Calculated properties

Task: estimate the HSE06 hybrid DFT result for a neutral calcium-on-bismuth antisite defect (Ca_Bi) in Ca5Bi3 [P6_3/mcm] (supercell of 32 atoms, under calcium-rich conditions) (remark: doubtful: it includes the strain energy of another functional's geometry).
Answer: defect formation energy 1.41 eV

Task: estimate the DFT (PBEsol) result for KAg2VO4 [I-42m].
Answer: hole mass (harmonic mean over directions) 0.963 m_e

Task: estimate the HSE06 hybrid DFT result for the (110) surface of RhPdZnAl [P4mm] (4.3 Å film).
Answer: density of states within about 0.2 eV of the Fermi level 0.274 states/eV per atom

Q: What does DFT (PBEsol) give for KLi2AgI4 [Aem2]?
A: The elastic Debye temperature is 71.73 K.

Q: What does HSE06 hybrid DFT give for Ta2TiC3 [P-3m1]?
A: The density of states within about 0.4 eV of the Fermi level is 0.258 states/eV per atom.

Task: estimate the DFT (PBEsol) result for the (001) surface of LiO2 [Pbca] (11.0 Å film).
Answer: ionization energy 4.84 eV

Q: What does PET-OMat-S (machine-learned potential) give for BaSrCo3O5 [Imm2]?
A: The bulk modulus is 105 GPa.

Q: What does DFT-LDA give for Se18S8I [P1] (close pair) (remark: doubtful: it includes the strain energy of another functional's geometry)?
A: The interaction energy of the pair (negative for attraction) is -0.800 eV.

Task: estimate the HISS result for a (110)-oriented surface of ZrAg5 [P4/mmm] (4.1-Å-thick slab).
Answer: work function 3.91 eV

Task: estimate the PET-OMat-S (machine-learned potential) result for Sn2SiSe3S [Cm].
Answer: volume 31.3 Å³/atom

Task: estimate the DFT-LDA result for Cu4Zn4Al [I4/mmm].
Answer: density of states within about 0.4 eV of the Fermi level 0.239 states/eV per atom

Task: estimate the r2SCAN meta-GGA result for Sc7RuN8 [Fmmm] (close pair).
Answer: density of states within about 0.4 eV of the Fermi level 0.172 states/eV per atom, spin polarisation near the Fermi level -44.18 %, net spin moment of the cell 1.984 μB, largest spin moment on one atom 0.697 μB and interaction energy of the pair (negative for attraction) -0.203 eV

Q: What does r2SCAN meta-GGA give for a neutral vanadium-on-palladium antisite defect (site 1 of 4) in Hf2VPd9 [P4/mmm] (24-atom cell, μi = μi(pure element)) (remark: doubtful)?
A: The defect formation energy is 1.00 eV.

Task: estimate the HSE06 hybrid DFT result for a (11-20)-oriented surface of lithium hexafluoroplumbate(IV) [P-31m] (7.6-Å-thick slab).
Answer: calculated smallest direct gap 2.102 eV

Q: What does HSE06 hybrid DFT give for a (001) surface slab of La3Y2Au3 (approximately 11 Å thick, indexed in the ordered unit cell, with Sc on the outermost Y sites)?
A: The density of states within about 0.2 eV of the Fermi level is 1.097 states/eV per atom.

Experiment gives TiS3 (P21/m) a = 4.973, b = 3.405, c = 8.815 Å (powder XRD at room temperature, on the paper's own axes).
Q: What does r2SCAN+D3(BJ) give for titanium trisulphide [P2_1/m]?
A: The lattice constant a is 4.978 Å, the lattice constant b is 3.396 Å and the lattice constant c is 8.782 Å.

Q: What does r2SCAN+rVV10 give for substitutional silicon on the selenium site (Si_Se) (site 2 of 4) in 4Hc-tantalum(IV) selenide (3.12% Si doping) (remark: doubtful: the cells may differ in a second way, such as a distortion that only some of them made, so their differences needn't come from the stated change)?
A: The density of states within about 0.4 eV of the Fermi level is 0.555 states/eV per atom.

Q: What does r2SCAN meta-GGA give for Zr5BN4 [I4/m]?
A: The density of states within about 0.4 eV of the Fermi level is 0.271 states/eV per atom.

Q: What does r2SCAN meta-GGA give for substitutional zirconium on the yttrium site (Zr_Y) (site 1 of 2) in Y3C [Immm] (substitution level 1/27)?
A: The substitution energy is -0.12 eV.

Task: estimate the r2SCAN meta-GGA result for substitutional aluminum on the indium site (Al_In) in phi-AgIn2 (6.25% Al doping) (remark: doubtful: the k-mesh, or the interpolation on it, may be too coarse).
Answer: density of states within about 0.4 eV of the Fermi level 0.344 states/eV per atom

As measured, bulk CdSe (P63mc) has a band gap of 1.8 eV (295 K).
Task: estimate the N12 result for a (001)-oriented surface of cadmium(II) selenide [P4_2/mnm] (6.5-Å-thick slab).
Answer: calculated smallest direct gap 1.437 eV

Task: estimate the r2SCAN+rVV10 result for the (100) surface of CaTiN2 [Pmmn] (7.2 Å film).
Answer: ionization energy 3.77 eV

Task: estimate the r2SCAN+D3(BJ) result for a (10-11)-oriented surface of Ag4In [R-3m] (10.3-Å-thick slab) (remark: doubtful).
Answer: density of states within about 0.2 eV of the Fermi level 0.274 states/eV per atom

Task: estimate the r2SCAN+SOC result for Sn substituting for In (next to 2 As and 2 P) in In5P2As2Sb [Cm] (1 in 15) (remark: doubtful: it includes the strain energy of another functional's geometry).
Answer: substitution energy 1.32 eV